Calculated properties

- Sr2CdZnO4 in P21/m: HSE calculated direct band gap 2.88 eV, D_calc 5.99 g/cc, E_compound − E_competing phases 6 meV per atom
- AgGaTe2 in P-4m2: HSE calculated direct band gap 0.51 eV, D_calc 5.82 g/cc [measured: AgGaTe2 (chalcopyrite, I-42d): band gap 1.32 eV (298 K, direct), density 6.05 g/cm³ (X-ray)]
- orthorhombic K1 O6 Te1 V1 in #62: HSE calculated direct band gap 3.64 eV, bandgap calculated with spin–orbit coupling (SOC) 3.48 eV
- orthorhombic Br4 Cs2 Ge1 in #63: HSE calculated direct band gap 1.93 eV
- Lu3GaZr2F20 in C2: HSE calculated direct band gap 8.25 eV
- tetragonal Ag1 Cd1 Se2 Tl1 in #119: HSE calculated direct band gap 1.57 eV
- NaMgF3 in P4/mbm: HSE calculated direct band gap 8.98 eV
- orthorhombic Br3 Pb1 Tl1 in #63: HSE calculated direct band gap 3.26 eV
- rhombohedral Bi2 Lu1 O6 Y1 in #146: HSE calculated direct band gap 4.44 eV
- orthorhombic Ba1 Hg1 O1 Te1 in #36: HSE calculated direct band gap 1.45 eV
- filled β-cristobalite-type CsTaN2: HSE calculated direct band gap 3.15 eV, D_calc 6.48 g/cc, E_compound − E_competing phases -182 meV per atom [measured: band gap 2.2 eV (powder, diffuse reflectance)]
- orthorhombic Br1 I1 Zn1 in #17: HSE calculated direct band gap 3.79 eV
- CaCl2F8 in I422: HSE calculated direct band gap 5.35 eV
- monoclinic F1 H1 Mg1 in #12: HSE calculated direct band gap 6.17 eV, D_calc 1.60 g/cc, E_compound − E_competing phases 52 meV per atom
- tetragonal Nb4 O15 Sr3 Ti1 in #100: r²SCAN calculated direct band gap 2.96 eV
- trigonal Li2 Mg2 O5 in #164: HSE calculated direct band gap 4.13 eV